Computed values

crystal	space group	case	theory	remark	result	observed
NiAs-type nickel bismuthide	-	-	PBEsol	-	Θ_D (elastic) 242.0 K	-
zinc oxide	-	+2.4% biaxial strain in the (0001) plane	PBE+D3(BJ)	-	electron effective mass 0.16 mₑ	unstrained ZnO (hexagonal (C6v), P63mc): electron mass = 0.28 m_e (single crystal)
TlSr	Pm-3m	-	PET-OMAD-S (machine-learned potential)	-	modulus of rigidity (Hill average) 10.96 GPa; E_VRH 28.96 GPa; elastic tensor component C11 31.26 GPa; elastic tensor component C12 24.80 GPa; elastic tensor component C44 23.24 GPa; Hill-averaged Poisson ratio 0.321	-
zinc blende cadmium selenide	F-43m	-0.5% biaxial strain in the (001) plane	PBE	-	calculated lowest direct band-gap energy E_dir 0.601 eV	unstrained CdSe (sphalerite, F-43m): band gap = 1.7 eV (300 K, direct)
delta-WN	P-6m2	on the lattice of WC	PBEsol	-	mean nearest-neighbour (NN) spacing 2.193 Å; mean distance between the nitrogen site and the 6 closest atoms 2.193 Å	-
CuNaSi	P63/mmc	-	PET-MAD-S 1.6 (machine-learned potential)	-	modulus of rigidity (Hill average) 16.79 GPa; E_VRH 44.74 GPa; elastic tensor component C11 108.7 GPa; elastic tensor component C12 84.68 GPa; elastic tensor component C13 16.55 GPa; elastic tensor component C33 39.44 GPa	-
boron nitride	F-43m	-1% biaxial strain in the (111) plane	RPBE	-	harmonic average of the effective mass of holes over crystal directions 0.537 mₑ	-
antifluorite rubidium selenide	-	-0.75% biaxial strain in the (001) plane	LDA	-	strain energy per atom 0.447 meV atom⁻¹; half-trace of the in-plane stress tensor (compression negative) -0.240 GPa	-
rock salt indium nitride	Fm-3m	-	WC	-	average volume per atom 12.5 Å³/atom	InN (P63mc): volume = 15.39 Å³/atom (diffraction)
YLuO3	P3m1	-	PBE	-	electron effective mass 0.46 mₑ	-
CdZnTe2	P-4m2	-	r2SCAN0	doubtful: it includes the strain energy of another functional's geometry	energy relative to the composition-weighted average of CdTe and ZnTe in their F-43m forms 10.97 meV atom⁻¹	-
dolomite (MgCaC2O6)	-	-3% biaxial strain in the (0001) plane	PET-OMat-S (machine-learned potential)	-	strain energy per atom 12.76 meV atom⁻¹; half-trace of the in-plane stress tensor (compression negative) -6.239 GPa	-
B2 AlIr	-	-	r²SCAN	-	intraband plasma frequency ω_p (isotropic average) 4.350 eV; ρ × λ (directional average) 24.01 10⁻¹⁶ Ω m²	-
cubic diamond (carbon)	-	-	RPBE	-	average volume per atom 5.8 Å³/atom	volume = 5.67 Å³/atom (303 K, diffraction)
hexagonal nickel(II) telluride	-	-	PBEsol	-	basal-plane ρλ 9.486 10⁻¹⁶ Ω m²; ρλ product along [001] 6.220 10⁻¹⁶ Ω m²; Hill-averaged Poisson ratio 0.349; longitudinal sound speed in the polycrystalline material 4.440 km/s; polycrystalline transverse sound velocity 2.141 km/s; Θ_D (elastic) 275.0 K	-
wurtzite cadmium telluride	-	-	PBEsol	-	lowest zone-centre optic mode frequency (negative when imaginary) 27.06 cm-1; orientation-averaged phonon thermal conductivity at 300 K 4.837 W/(m K); lattice thermal conductivity perpendicular to the c axis at 300 K 4.702 W/(m K); lattice contribution to the c-axis thermal conductivity at 300 K 5.108 W/(m K); average κ_L at 300 K (isotopically pure) 4.912 W/(m K)	CdTe (F-43m): thermal conductivity = 0.06 W/(cm K), or 6 W/(m K) (300 K), thermal conductivity = 6.28 W/(m K) (lattice part), thermal conductivity = 5.28 W/(m K) (295 K, photopyroelectric diffusivity and effusivity)
scandium dihydride	Fm-3m	on the lattice of TiH2	PW91	-	electronic density of states near the Fermi level (within about 0.2 eV) 0.195 states/eV per atom; mean carrier speed at the Fermi energy 6.330 10⁵ m/s	-
TiCoCu2	P4mm	-	EAM (force field)	doubtful: it relaxed to a cell whose proportions differ from the given one's by over 8%	lowest zone-centre optic mode frequency (negative when imaginary) 172.5 cm-1	-
B2 CuPd	Pm-3m	+1.2% biaxial strain in the (001) plane	SevenNet-0 (machine-learned potential)	-	average volume per atom 13.7 Å³/atom	unstrained CuPd (Pm-3m): volume = 13.34 Å³/atom (diffraction)
rock salt tantalum carbide	-	at 5 GPa	r²SCAN	without LO-TO splitting	ω_max(Γ) 557 cm-1	-
PtLi2Cl6	Fm-3m	-	PET-OMat-S (machine-learned potential)	-	enthalpy of formation -1.08 eV per atom	-
GaCuNi	P3m1	-	r²SCAN	-	Θ_D (elastic) 331.8 K	-
Cu2La	P6/mmm	-	LDA (VWN)	-	calculated band-gap energy 0.00 eV	-
beta1-NiZn	P4/mmm	-	AM05	-	basal-plane ρλ 13.26 10⁻¹⁶ Ω m²; ρλ product along [001] 6.361 10⁻¹⁶ Ω m²	-